First-principles data

[BEEF-vdW] delafossite LaCuO2 [R-3m] (remark: without LO-TO splitting): highest phonon wavenumber at q = 0 (without LO–TO splitting) = 607 1/cm [expt.: highest zone-centre phonon 652 cm⁻¹ (3-layer polytype, powder, Raman)]
[PBEsol] alpha-lithium iridate [C2/m] (remark: without LO-TO splitting): highest phonon wavenumber at q = 0 (without LO–TO splitting) = 617 1/cm [expt.: highest zone-centre phonon 640 cm⁻¹ (powder, micro-Raman)]
[PBEsol] RbClO3 [R3m] (remark: without LO-TO splitting): highest phonon wavenumber at q = 0 (without LO–TO splitting) = 927 1/cm
[PBE0] gamma-CuBr [F-43m] (remark: without LO-TO splitting): highest phonon wavenumber at q = 0 (without LO–TO splitting) = 126 1/cm [expt.: highest zone-centre phonon 135 cm⁻¹ (77 K, inelastic neutron scattering)]
[PET-OMat, harmonic, on a structure that the potential relaxed and DFT didn't] rock-salt CaSe [Fm-3m] (remark: without LO-TO splitting): highest phonon wavenumber at q = 0 (without LO–TO splitting) = 169 1/cm [expt.: highest zone-centre phonon 168 cm⁻¹ (single crystal, infrared reflection)]
[B3LYP] KLuW2O8 [C2/c] (remark: without LO-TO splitting): highest phonon wavenumber at q = 0 (without LO–TO splitting) = 945 1/cm
[PBE] rock salt strontia [Fm-3m] (remark: without LO-TO splitting): highest phonon wavenumber at q = 0 (without LO–TO splitting) = 189 1/cm [expt.: highest zone-centre phonon 224.2 cm⁻¹ (TO mode)]
[PBEsol, harmonic, on the crystal relaxed again in that] spinel CdCr2O4 [Fd-3m] (remark: without LO-TO splitting): highest phonon wavenumber at q = 0 (without LO–TO splitting) = 667 1/cm [expt.: highest zone-centre phonon 647 cm⁻¹ (cubic spinel, single crystal, 290 K, Raman scattering)]
[vdW-DF3-opt2] rock salt rubidium iodide [Fm-3m] (remark: without LO-TO splitting): highest phonon wavenumber at q = 0 (without LO–TO splitting) = 82 1/cm [expt.: RbI (Fm-3m): highest zone-centre phonon 76 cm⁻¹ (film, far-infrared transmission)]
[BEEF-vdW] layered LCO (remark: without LO-TO splitting): highest phonon wavenumber at q = 0 (without LO–TO splitting) = 565 1/cm [expt.: highest zone-centre phonon 595 cm⁻¹ (rhombohedral layered, Raman spectroscopy)]
[MS2] 1T-zirconium(IV) sulfide (remark: without LO-TO splitting): highest phonon wavenumber at q = 0 (without LO–TO splitting) = 332 1/cm [expt.: highest zone-centre phonon 332.7 cm⁻¹ (1T trigonal (phase I), powder, Raman scattering)]
[r2SCAN, harmonic] lanthanum hafnium oxide pyrochlore (remark: without LO-TO splitting): highest phonon wavenumber at q = 0 (without LO–TO splitting) = 756 1/cm [expt.: highest zone-centre phonon 755 cm⁻¹ (pyrochlore, powder, highest Raman-active mode, F2g, Raman spectroscopy)]